Formula & Symmetry & Case & Theory & Remark & Result & experiment \\
\hline
ordered ZnS0.4Se0.6 & I-4m2 & +1% biaxial strain in the (100) plane & GGA-PBE & - & direction-averaged hole mass mh (harmonic mean) 0.272 m_0; E_strain 1.448 meV per atom; average in-plane normal stress (+ tensile, − compressive) 1.169 GPa & - \\
MgTi2P2Cl2 & Cm & - & PET-OMat-S (machine-learned potential) & - & incompressibility 41 GPa & - \\
fcc tungsten & - & - & r²SCAN & - & mean density of states in a window of roughly ±0.2 eV centred on EF 1.209 states/eV per atom; mean Fermi velocity ⟨vF⟩ 4.903 10⁵ m/s & - \\
Zr2O3S & Pmm2 & -2% biaxial strain in the (001) plane & GGA-PBE & - & maximum distance from S to its first-shell neighbors 2.777 angstrom; out-of-plane strain normal to (001) 2.755 % & - \\
Sn5Ge3C2 & Cm & - & GGA-PBE & - & ΔHf 0.5 eV atom⁻¹ & - \\
SrFe2P4O14 & P-1 & no spin & GGA-PBE & - & a-axis lattice constant 4.755 angstrom; b lattice parameter 7.020 angstrom; cell parameter along the c axis 7.700 angstrom; volumetric mass density 3.678 g/cm³; mean distance to the closest neighbouring atom 1.619 angstrom & SrFe2P4O14 (P-1): a = 4.795, b = 7.108, c = 7.83 Å (diffraction, on the paper's own axes) \\
ReRu & P3m1 & -1.5% biaxial strain in the (0001) plane & GGA-PBEsol & - & mean density of states in a window of roughly ±0.2 eV centred on EF 0.746 states/eV per atom; E_strain 15.78 meV per atom; average in-plane normal stress (+ tensile, − compressive) -12.63 GPa & - \\
rhombohedral potassium niobium oxide & - & - & HSE06@PBE & - & calculated bandgap 4.0 eV & - \\
ordered In0.5Al1.5O3 & Cm & +2.4% biaxial strain in the (010) plane & HSE06@PBE & - & calculated minimum direct energy gap 4.890 eV & - \\
aluminum antimonide & P4/nmm & - & rev-vdW-DF2 & doubtful & mean density of states in a window of roughly ±0.2 eV centred on EF 0.552 states/eV per atom; mean Fermi velocity ⟨vF⟩ 8.261 10⁵ m/s & - \\
PbSi5C6 & P3m1 & -3.6% biaxial strain in the (0001) plane & GFN1-xTB (tight binding) & - & atomic volume 11 Å3/atom & - \\
tungsten trisulphide & P-421m & at 1.5 GPa & LDA & - & calculated bandgap 0.3 eV & - \\
Ga2AlP3 & P3m1 & -1% uniaxial strain along [0001] & GGA-PBEsol & - & E_strain 1.052 meV per atom; uniaxial stress (+ tensile, − compressive) -1.576 GPa & - \\
Cu2CdSnO4 & C2/m & +1.5% biaxial strain in the (001) plane, other dimensions held & GGA-PBE & - & E_strain 5.121 meV per atom; average in-plane normal stress (+ tensile, − compressive) 4.232 GPa & - \\
tantalum(V) oxide & Cm & +1.5% uniaxial strain along [001] & GGA-PBE & - & a-axis lattice constant 12.76 angstrom; b lattice parameter 7.059 angstrom; cell parameter along the c axis 7.317 angstrom; volumetric mass density 7.900 g/cm³; mean distance to the closest neighbouring atom 1.953 angstrom; min. Ta–1NN distance 1.872 angstrom & unstrained Ta2O5 (phase not stated): density 8.02 g/cm³ \\
W2Mo2S3Te5 & Pm & +1.5% uniaxial strain along [100], other dimensions held & r2SCAN+D3(BJ) & - & electron band mass 0.64 m_0 & - \\